AM05 gives face-centered cubic Al a volume of 16.1 Å3/atom. Measurements on Al (Fm-3m) find a volume of 16.60 Å³/atom (diffraction).

DFT-PBEsol predicts that Al2CS (R3m, no. 160) (biaxial ε_∥ = -3.6%, (0001) plane) has a volume of 14.6 Å3/atom.

rigid-ion Morse (force field) gives Co2CrFe3O8 (R-3m) (+1.5% biaxial strain in the (0001) plane) a volume of 10.6 Å3/atom.

PET-MAD-S 1.6 (machine-learned potential) predicts that InI (Cmcm, no. 63) has a volume of 37.2 Å3/atom. In the lab, it shows a volume of 37.35 Å³/atom (diffraction).

PET-OMat-S (machine-learned potential) gives GaIn2As3 (Cmcm, no. 63) (at 1 gigapascals) (remark: doubtful: it relaxed to a cell whose proportions differ from the given one's by over 8%) a volume of 26.1 Å3/atom.

DFT-PBEsol gives zeta-Nb2O5 (uniaxial strain ε = +0.8% along [010]) a volume of 12.0 Å3/atom. Experimentally, unstrained Nb2O5 (C2/c) has a volume of 11.91 Å³/atom (diffraction).

rev-vdW-DF2 gives AlB5N4P2 (P3m1, no. 156) (at 0.5 gigapascals) (remark: doubtful: the cell's symmetry or starting geometry may have kept it from a lower structure) a volume of 10.9 Å3/atom.

rVV10 gives Ti2CS2 (I4/mmm, no. 139) a volume of 17.9 Å3/atom.

DFT-PBE predicts that PtGeAs (F-43m, no. 216) has a volume of 19.1 Å3/atom.

PET-OMat-S (machine-learned potential) gives Cd4Hg2S3Se3 (P3m1, no. 156) a volume of 28.3 Å3/atom.

DFT-PBEsol predicts that Fe3Co2Ni7 (P-4m2, no. 115) has a volume of 10.6 Å3/atom.

MACE-MPA-0 (machine-learned potential) predicts that Mg2Zn3O5 (R3m, no. 160) (at 1.5 gigapascals) has a volume of 12.2 Å3/atom.

PET-OMat-S (machine-learned potential) gives Mo6InS8 (R-3, no. 148) (biaxial ε_∥ = -1.5%, (0001) plane) a volume of 18.5 Å3/atom.

PW91 predicts that hcp Fe (P63/mmc, no. 194) (uniaxial strain ε = +3% along [11-20]) (remark: doubtful) has a volume of 10.5 Å3/atom. When unstrained Fe (Im-3m) is measured, the volume is 11.78 Å³/atom (diffraction).

DFT-PBEsol gives Y3CF5 (P-62m, no. 189) (at 4 gigapascals) a volume of 13.4 Å3/atom.

DFT-r2SCAN gives SnSiO4 (P21, no. 4) (uniaxial strain ε = +1.2% along [100]) a volume of 14.7 Å3/atom.

DFT-PBEsol gives L12 Pt3Al (uniaxial strain ε = +3% along [110]) a volume of 14.6 Å3/atom.

CHGNet 0.3.0 (machine-learned potential) predicts that ScAsO4 (I-4, no. 82) has a volume of 22.1 Å3/atom.

DFT-r2SCAN gives Th3Au4 (R-3, no. 148) a volume of 24.7 Å3/atom.

r2SCAN+D3(BJ) gives Hg2Zn5S6Te (R3m, no. 160) (biaxial ε_∥ = -1%, (0001) plane) a volume of 21.9 Å3/atom.

PBE+D3(BJ) gives TiHfSe2Te2 (Pm, no. 6) a volume of 24.7 Å3/atom.

DFT (LDA) predicts that K5SeCl3 (P-62m, no. 189) has a volume of 39.8 Å3/atom.

rev-vdW-DF2 gives PbNiCl4 (C2/m, no. 12) (biaxial ε_∥ = -4.5%, (100) plane) a volume of 23.1 Å3/atom.

DFT-PBEsol gives Sn5Ge3 (P-43m, no. 215) (biaxial ε_∥ = +1.2%, (001) plane) a volume of 30.5 Å3/atom.